{"compound": "Hf2Ta2CN3", "space_group": "P3m1", "method": "DFT (PBEsol)", "elastic stiffness c33 [GPa]": 588.1, "elastic stiffness c44 [GPa]": 136.4, "polycrystalline Poisson's ratio ν (Hill average)": 0.262, "longitudinal wave velocity of the polycrystalline aggregate [km s⁻¹]": 6.088, "vt (polycrystal) [km s⁻¹]": 3.455, "elastic Debye temperature θD [K]": 513.5}
{"compound": "ZrPt2SSe5", "space_group": "P3m1, #156", "method": "HSE06+D3(BJ)", "elastic stiffness c33 [GPa]": 57.61, "elastic stiffness c44 [GPa]": 37.28, "polycrystalline Poisson's ratio ν (Hill average)": 0.206}
{"compound": "B3AlAsSb3", "space_group": "P3m1", "method": "HSE06 hybrid DFT", "elastic stiffness c33 [GPa]": 245.5, "elastic stiffness c44 [GPa]": 50.20, "polycrystalline Poisson's ratio ν (Hill average)": 0.228, "empirical-model Hv [GPa]": 8.991, "longitudinal wave velocity of the polycrystalline aggregate [km s⁻¹]": 5.593, "vt (polycrystal) [km s⁻¹]": 3.319}
{"compound": "Mg6Rh2Pd", "space_group": "P-3m1, #164", "method": "DFT (PBEsol)", "elastic stiffness c33 [GPa]": 158.3, "elastic stiffness c44 [GPa]": 34.57, "polycrystalline Poisson's ratio ν (Hill average)": 0.290, "longitudinal wave velocity of the polycrystalline aggregate [km s⁻¹]": 5.141, "vt (polycrystal) [km s⁻¹]": 2.797, "elastic Debye temperature θD [K]": 364.4}
{"compound": "LaPtSbO6", "space_group": "P312", "method": "DFT (PBEsol)", "elastic stiffness c33 [GPa]": 165.8, "elastic stiffness c44 [GPa]": 59.59, "polycrystalline Poisson's ratio ν (Hill average)": 0.342, "longitudinal wave velocity of the polycrystalline aggregate [km s⁻¹]": 5.422, "vt (polycrystal) [km s⁻¹]": 2.658, "elastic Debye temperature θD [K]": 370.3}
{"compound": "YSc2InN4", "space_group": "P4/mmm", "method": "DFT (PBEsol)", "elastic stiffness c33 [GPa]": 348.2, "elastic stiffness c44 [GPa]": 134.6, "polycrystalline Poisson's ratio ν (Hill average)": 0.220, "longitudinal wave velocity of the polycrystalline aggregate [km s⁻¹]": 7.861, "vt (polycrystal) [km s⁻¹]": 4.710, "elastic Debye temperature θD [K]": 670.1}
{"compound": "Hf5Pt3", "space_group": "P-4m2, #115", "method": "DFT (PBEsol)", "elastic stiffness c33 [GPa]": 364.6, "elastic stiffness c44 [GPa]": 55.49, "polycrystalline Poisson's ratio ν (Hill average)": 0.319, "longitudinal wave velocity of the polycrystalline aggregate [km s⁻¹]": 3.997, "vt (polycrystal) [km s⁻¹]": 2.063, "elastic Debye temperature θD [K]": 261.4}
{"compound": "WC-type VN", "method": "r2SCAN meta-GGA", "elastic stiffness c33 [GPa]": 957.8, "elastic stiffness c44 [GPa]": 282.9, "highest phonon frequency at q = 0 for the cell used in the calculation [cm-1]": 684.5, "polycrystalline Poisson's ratio ν (Hill average)": 0.191, "longitudinal wave velocity of the polycrystalline aggregate [km s⁻¹]": 10.71, "vt (polycrystal) [km s⁻¹]": 6.619, "lab value": "VN (Fm-3m): Poisson's ratio = 0.256 (film, VRH average of measured elastic constants)"}
{"compound": "CaLaYZn", "space_group": "I4/mmm, #139", "method": "DFT (PBEsol)", "elastic stiffness c33 [GPa]": 40.56, "elastic stiffness c44 [GPa]": 24.64, "polycrystalline Poisson's ratio ν (Hill average)": 0.243, "longitudinal wave velocity of the polycrystalline aggregate [km s⁻¹]": 3.615, "vt (polycrystal) [km s⁻¹]": 2.107, "elastic Debye temperature θD [K]": 223.6}
{"compound": "ScAg2Si2", "space_group": "I4/mmm, #139", "method": "r2SCAN meta-GGA", "elastic stiffness c33 [GPa]": 186.7, "elastic stiffness c44 [GPa]": 48.80, "polycrystalline Poisson's ratio ν (Hill average)": 0.326, "longitudinal wave velocity of the polycrystalline aggregate [km s⁻¹]": 5.260, "vt (polycrystal) [km s⁻¹]": 2.671, "elastic Debye temperature θD [K]": 343.8}
{"compound": "BaAgAl3", "space_group": "I4mm", "method": "DFT (PBEsol)", "elastic stiffness c33 [GPa]": 88.52, "elastic stiffness c44 [GPa]": 45.30, "free-carrier plasma energy averaged over all directions [eV]": 4.893, "bare in-plane plasma frequency ωp,ab [eV]": 5.192, "product of resistivity and electron mean free path, averaged over directions [10⁻¹⁶ Ω m²]": 14.04, "basal-plane ρλ [10⁻¹⁶ Ω m²]": 12.06}
{"compound": "Zn4S2SeTe", "space_group": "P-4m2, #115", "method": "DFT (PBEsol)", "elastic stiffness c33 [GPa]": 89.12, "elastic stiffness c44 [GPa]": 39.00, "polycrystalline Poisson's ratio ν (Hill average)": 0.306, "longitudinal wave velocity of the polycrystalline aggregate [km s⁻¹]": 4.589, "vt (polycrystal) [km s⁻¹]": 2.425, "elastic Debye temperature θD [K]": 288.0}